In3Sc3Sb2Te4 (space group P-1, triclinic); r²SCAN; theoretical density 5.815 g/cm^3; mean nearest-neighbor separation 2.955 angstrom; lattice constant a 7.391 angstrom; b 7.483 angstrom; length of lattice vector c 7.646 angstrom; average nearest-neighbor distance around Sc (CN = 6) 3.002 angstrom
WAlO4 (space group P-3m1); r²SCAN; enthalpy of formation -2.2 eV/atom
VMn2S4 (space group C2/m, monoclinic), (0 0 1) face, t_film = 10.4 Å; r²SCAN; specific surface energy 1.2 J m-2
InKGe2O6 (space group C2/c, monoclinic), (0 0 1) face, t_film = 10.9 Å; r2SCAN+D3(BJ)-ATM; specific surface energy 1.2 J m-2
wurtz-stannite SnCdAg2S4; HSE; theoretical density 4.805 g/cm^3; mean nearest-neighbor separation 2.460 angstrom; lattice constant a 8.086 angstrom; b 7.252 angstrom; length of lattice vector c 6.778 angstrom; average nearest-neighbor distance around Sn (CN = 4) 2.406 angstrom [measured: SnCdAg2S4 (orthorhombic): density 4.9521 g/cm³ (X-ray density)]
TiPo (space group P63/mmc, hexagonal), (10-10) face, t_film = 9.7 Å; N12; E_vac − EF 3.5 eV
ZrLa2CaO6 (space group R-3, rhombohedral), (11-20) face, t_film = 6.0 Å; HSE; calculated Eg^dir 4.603 eV
ordered In0.25Al0.75Sb (space group R3m, rhombohedral); PET-OMAD-S+D3(BJ) (machine-learned potential); atomic volume 29 A^3/atom
ordered Ga0.5Al0.5Sb (space group Pmn21, orthorhombic); evGW0@r2SCAN; calculated Eg^dir 1.188 eV
orthorhombic europium(III) fluoride, (0 1 0) face, t_film = 10.5 Å; GGA-PBEsol; specific surface energy 0.5 J m-2
orthorhombic lanthanum gallate, Cu_Ga defect, substituted fraction x = 1/8; GGA-PBEsol; calculated largest Eg near the Fermi energy 2.495 eV; calculated HOMO-LUMO gap 0.534 eV [measured: undoped LaGaO3 (Pnma): band gap 4.4 eV]
Cu6Ni5 (space group C2/m, monoclinic), (1 0 0) face, t_film = 12.2 Å; r²SCAN; calculated electronic band gap 0.0 eV
HfBe2 (space group P6/mmm, hexagonal), (11-20) face, t_film = 3.8 Å; HSE (remark: doubtful: it includes the strain energy of another functional's geometry); specific surface energy 2.6 J m-2
ordered Ba0.75Ca0.25Se (space group Cmmm, orthorhombic), S_Se defect (next to 5 Ba and 1 Ca), substituted fraction x = 1/16; HSE; calculated largest Eg near the Fermi energy 2.769 eV; calculated HOMO-LUMO gap 2.769 eV
ordered Mg1.5Cd1.5La4Ge (space group I4/mmm, tetragonal); HSE; calculated electronic band gap 0.0 eV
UPAs (space group P4/nmm), (100) surface, 3.8 Å film; MVS; total magnetic moment per atom 0.7 μB/atom
AlCu6Co (space group R-3m, rhombohedral), (11-20) face, t_film = 8.0 Å; r²SCAN; total magnetic moment per atom 0.2 μB/atom
AuSrAs (space group P63/mmc, hexagonal), v_As⁰ defect, 24-atom host supercell; N12-SX; calculated HOMO-LUMO gap 0.000 eV; total magnetic moment per cell 0.999 Bohr magnetons; maximum site-projected spin moment 0.019 Bohr magnetons
Na2PdCl6 (space group R-3); rVV10 (remark: without LO-TO splitting); maximum zone-center phonon frequency (no LO-TO splitting) 314 cm^-1
WNb2S5Se (space group Cm, monoclinic), two-dimensional structure, 2L; rVV10; density of states within about 0.2 eV of the Fermi energy 0.685 states/eV per atom
Pt3Mg (space group Cmmm, orthorhombic); r2SCAN+SOC (remark: doubtful: it includes the strain energy of another functional's geometry); enthalpy of formation -0.5 eV/atom [measured: Pt3Mg (Pm-3m): formation enthalpy -178 kJ/mol (powder, 298 K, solution calorimetry in tin)]
UPO4Cl (space group Cmcm, orthorhombic), (0 0 1) face, t_film = 7.0 Å; r²SCAN; calculated electronic band gap 1.0 eV
TiP2S6 (space group R3, rhombohedral); r2SCAN+D3(BJ); atomic volume 22 A^3/atom [measured: TiP2S6 (Fdd2): volume 24.13 Å³/atom (diffraction)]
Cu5Pt7 (space group Pmm2, orthorhombic), Co_Pt defect (site 5 of 5), Co doping level: 4.76%; r²SCAN; density of states within about 0.4 eV of the Fermi energy 0.663 states/eV per atom; degree of spin polarisation around EF -5.91 %; maximum site-projected spin moment 2.265 Bohr magnetons